First-principles data

[r²SCAN] tetragonal LiBa₄AuC₂O₁₀ (#121): volume = 15 Å³ per atom
[MACE-MPA-0 (machine-learned potential)] cubic perovskite caesium cadmium chloride: volume = 31 Å³ per atom [experiment: volume = 28.12 Å³/atom (diffraction)]
[PET-OMAD-S (machine-learned potential)] tetragonal Hf₂SnSb₃ (#115), +1.5% biaxial strain in the (100) plane: volume = 24 Å³ per atom
[PET-MAD-S 1.6 (machine-learned potential)] trigonal NbWMo₄ (#156): volume = 16 Å³ per atom